SbGaSe2Te, 2D form; r²SCAN (remark: doubtful); electron affinity χ 4.25 eV
Ga3AlN2AsP in Cm, -1.5% biaxial strain in the (010) plane; DFT-LDA; mean atomic volume 15.0 Å³ per atom
MnP-type NiSi in Pnma, #62, under biaxial strain of -2% in the (001) plane; GGA-PBE; unit-cell parameter a 5.087 Å; length of lattice vector b 3.290 Å; c 5.747 Å; ρ 5.991 g/cm³; average nearest-neighbor distance ⟨d_NN⟩ 2.276 Å; shortest bond length from Si to its first coordination sphere 2.276 Å [measured: NiSi (orthorhombic Pnma): a = 5.178, b = 3.331 Å (Pnma setting, powder XRD, on the paper's own axes); unstrained NiSi (orthorhombic, Pnma): density 5.92 g/cm³ (theoretical density)]
sulvanite-type Cu3TaSe4, uniaxial strain ε = +2.4% along [111]; r²SCAN; ε_s 6.8
γ-TiCu in P4/nmm, +0.5% biaxial strain in the (100) plane; PET-OMat-S (machine-learned potential); mean atomic volume 14.4 Å³ per atom [measured: unstrained TiCu (P4/nmm): volume 14.22 Å³/atom (diffraction)]
orthorhombic ordered Sn0.75Ge0.25O2 in Cmmm, #65; r²SCAN; softest optical mode frequency at q = 0 (negative if unstable) 124.5 cm^-1
rhombohedral ordered Hg0.8Zn0.2S0.4Te0.6 in R3m, #160; Stillinger-Weber (force field); mean atomic volume 28.9 Å³ per atom
hexagonal Pt2Si in P63/mmc, #194, at 10 GPa; GGA-PBE; mean atomic volume 14.4 Å³ per atom [measured: Pt2Si (I4/mmm) at ambient pressure: volume 15.49 Å³/atom (diffraction)]
rhombohedral Ag2I3 in R-3c, #167; PET-OMAD-S (machine-learned potential); bulk modulus B_0 35 GPa
orthorhombic PbSrTi2O6 in Amm2, #38; TPSS (remark: doubtful); electron effective mass 1.00 m₀
cubic ordered Cs0.25Rb0.75H in Pm-3m, #221, uniaxial strain ε = +1.5% along [110]; GGA-PBE; mean atomic volume 29.2 Å³ per atom
orthorhombic PdPt2Te3 in Cmc21, #36; PET-OMat-S (machine-learned potential); Hill shear modulus 12.95 GPa; modulus of elasticity (Hill average) 37.17 GPa
orthorhombic HfNbTi2Si4 in Pmmm, #47, at 2 GPa; GGA-PBE; near-Fermi-level density of states (DOS, window half-width ≈ 0.2 eV) 0.571 states/eV per atom
wurtzite CdS in P63mc, on the lattice of HgS; GGA-PBEsol; electron effective mass 0.11 m₀ [measured: unstrained CdS (P63mc): electron mass 0.2 m_e (0 K)]
TiMo3Se8 in P-6m2; GFN1-xTB (tight binding) (remark: doubtful: it relaxed to a cell whose proportions differ from the given one's by over 8%; without LO-TO splitting); highest Γ-point phonon frequency 288 cm^-1
rhombohedral Cd3SSe2 in R3, #146, (0001) in-plane biaxial strain of +3%, no out-of-plane cell relaxation; GLLB-SC; electron effective mass 0.11 m₀
hexagonal TiWN2 in P-6, #174; GGA-PBE; mean atomic volume 10.6 Å³ per atom
monoclinic ordered Zr0.5Ti0.5N in P2/m, #10, uniaxial [001] strain of +2.4%, laterally clamped; GGA-PBEsol; near-Fermi-level density of states (DOS, window half-width ≈ 0.4 eV) 0.386 states/eV per atom; elastic strain energy 8.803 meV atom⁻¹; applied uniaxial stress (σ > 0 for tension) 10.92 GPa
tetragonal Cr2MoO9 in P4/mmm, #123; GGA-PBEsol; near-Fermi-level density of states (DOS, window half-width ≈ 0.4 eV) 0.485 states/eV per atom
trigonal Cd3Zn3S4Se2 in P3m1, #156, under biaxial strain of -3% in the (0001) plane; HSE06@PBE; calculated band gap 1.36 eV
Ga4TeSe3 in P3m1, -1.5% uniaxial strain along [1-100]; PBE+D3(BJ); unit-cell parameter a 3.820 Å; c 16.10 Å; ρ 5.202 g/cm³; average nearest-neighbor distance ⟨d_NN⟩ 2.485 Å; shortest bond length from Se to its first coordination sphere 2.491 Å; largest Se–ligand distance in the first coordination shell 2.505 Å
3C-SiC in F-43m, -1% biaxial strain in the (111) plane; GFN1-xTB (tight binding); softest optical mode frequency at q = 0 (negative if unstable) 695.7 cm^-1
trigonal ordered Cd0.5Hg0.5S0.5Te0.5 in P3m1, #156, uniaxial strain ε = -0.5% along [0001]; Stillinger-Weber (force field); softest optical mode frequency at q = 0 (negative if unstable) 55.81 cm^-1
monoclinic Sc5AlN6 in C2/m, #12; PET-MAD-S 1.6 (machine-learned potential); Hill shear modulus 167.4 GPa; modulus of elasticity (Hill average) 395.0 GPa; ν_VRH 0.180; longitudinal wave speed c_L in a polycrystal 9.985 km s⁻¹; v_t (polycrystal) 6.239 km s⁻¹; Θ_D (elastic) 925.5 K